Computed values

LiPt7 (Fm-3m) | PET-OMAD-S (machine-learned potential) | bulk modulus: 229 GPa
BiCuO2 (Immm), -2.25% biaxial strain in the (010) plane, other dimensions held | HSE06 | theoretical smallest direct gap: 1.663 eV
B2 CuZr, +3% biaxial strain in the (111) plane | EAM (force field) | volume: 17.4 Å³ per atom
olivine-type LiMgO4P | PBE | theoretical smallest direct gap: 5.690 eV
Fe (Fm-3m) | PBE (remark: doubtful) | volume: 10.4 Å³ per atom [observed: Fe (Im-3m): volume = 11.70 Å³/atom (8 K, diffraction)]
AlF6NaRb2 (Fm-3m), on the lattice of K2NaAlF6 | PBE+D3(BJ) | mean electron effective mass: 0.48 electron masses
AuCuSn2 (P-3m1) | RPBE | formation energy: -0.02 eV per atom
NiSe (F-43m), on the lattice of CuSe | WC | density of states within about 0.2 eV of the Fermi level: 1.113 states/eV per atom | mean Fermi velocity: 4.827 10⁵ m/s | largest spin moment on one atom: 0.000 μB